Calculated properties

At the HSE06 level, inverse spinel Mg2TiO4 in Imma shows a calculated direct gap Eg^dir of 4.40 eV and a calculated band gap in the presence of spin-orbit coupling of 4.36 eV.
According to HSE06, CsLuZnSe3 in Cmcm has a calculated direct gap Eg^dir of 3.17 eV and a calculated band gap in the presence of spin-orbit coupling of 2.98 eV.
At the r2SCAN+rVV10 level, MnW2Se2S4 in Pc shows a calculated direct gap Eg^dir of 0.30 eV and a calculated band gap in the presence of spin-orbit coupling of 0.23 eV.
According to GW (G0W0 from r2SCAN), ordered GeTe0.75Se0.25 in R3m has a calculated direct gap Eg^dir of 0.52 eV, a quasi-particle pole strength at the valence band top of 0.76 and a QP weight at the CBM of 0.76.
At the HSE06 level, Rb2CeUN4 in P2/m shows a calculated direct gap Eg^dir of 2.75 eV, a calculated band gap in the presence of spin-orbit coupling of 2.32 eV and a calculated smallest direct gap including spin–orbit coupling (SOC) of 2.52 eV.
At the r2SCAN+rVV10 level, YSe2 (yttrium diselenide) in Immm shows a calculated direct gap Eg^dir of 0.91 eV.
At the HSE06 level, In2SnSe in I-42d shows a calculated direct gap Eg^dir of 0.13 eV and a calculated band gap in the presence of spin-orbit coupling of 0.00 eV.
According to HSE06, La3AuO6 in P2/m has a calculated direct gap Eg^dir of 3.38 eV, a calculated band gap in the presence of spin-orbit coupling of 3.39 eV and a calculated smallest direct gap including spin–orbit coupling (SOC) of 3.41 eV.
According to HSE06, YGeSbO5 in Pbca has a calculated direct gap Eg^dir of 4.50 eV, a calculated band gap in the presence of spin-orbit coupling of 4.46 eV and a calculated smallest direct gap including spin–orbit coupling (SOC) of 4.48 eV.
At the HSE06 level, EuLu2O4 in Pnma shows a calculated direct gap Eg^dir of 2.06 eV.
According to r2SCAN, ordered TiPtGe0.5Si0.5 in Pm has a calculated direct gap Eg^dir of 1.10 eV and a calculated band gap in the presence of spin-orbit coupling of 0.94 eV.
According to HSE06, Gd3Mg2Sb3O14 in R-3m has a calculated direct gap Eg^dir of 4.81 eV and a calculated band gap in the presence of spin-orbit coupling of 4.60 eV.
According to HSE06, V2S3 (vanadium(III) sulfide) in P-1 has a calculated direct gap Eg^dir of 0.32 eV.
At the HSE06 level, C7H16N6O3 in P-1 shows a calculated direct gap Eg^dir of 4.03 eV and a calculated band gap in the presence of spin-orbit coupling of 4.04 eV.
At the HSE06 level, CuAlTeSe in I212121 shows a calculated direct gap Eg^dir of 1.83 eV, a calculated band gap in the presence of spin-orbit coupling of 1.68 eV and a calculated smallest direct gap including spin–orbit coupling (SOC) of 1.68 eV.
At the HSE06 level, RbDyGeBr6 in P312 (remark: 4f levels left out) shows a calculated direct gap Eg^dir of 4.35 eV.
According to HSE06, Li2MgSnCl6 in R3 has a calculated direct gap Eg^dir of 4.50 eV, a calculated band gap in the presence of spin-orbit coupling of 4.41 eV and a calculated smallest direct gap including spin–orbit coupling (SOC) of 4.44 eV.
According to HSE06, alpha-Sr2CrO4 in I4/mmm has a calculated direct gap Eg^dir of 2.39 eV. When Sr2CrO4 (I4/mmm) is measured, the band gap is 0.3 eV (film, in-plane optical conductivity).
According to HSE06, NaAlTi3O8 in Cm has a calculated direct gap Eg^dir of 4.44 eV and a calculated band gap in the presence of spin-orbit coupling of 4.27 eV.
According to HSE06, LiPaSnS4 in Imma has a calculated direct gap Eg^dir of 1.46 eV, a calculated band gap in the presence of spin-orbit coupling of 1.28 eV and a calculated smallest direct gap including spin–orbit coupling (SOC) of 1.30 eV.
At the HSE06 level, LiPuF4 in I41/a shows a calculated direct gap Eg^dir of 3.72 eV.
According to GW (G0W0 from r2SCAN), Ga5As2PS3 in Pmm2 has a calculated direct gap Eg^dir of 2.30 eV, a quasi-particle pole strength at the valence band top of 0.78, a QP weight at the CBM of 0.79, a calculated band gap in the presence of spin-orbit coupling of 2.29 eV and a calculated smallest direct gap including spin–orbit coupling (SOC) of 2.29 eV.
At the r2SCAN level, CsUP3O11 in P21/c shows a calculated direct gap Eg^dir of 2.83 eV and a calculated band gap in the presence of spin-orbit coupling of 2.48 eV.
At the HSE06 level, Bi2CuSbSe5 in Cmc21 shows a calculated direct gap Eg^dir of 0.66 eV, a calculated band gap in the presence of spin-orbit coupling of 0.22 eV and a calculated smallest direct gap including spin–orbit coupling (SOC) of 0.22 eV.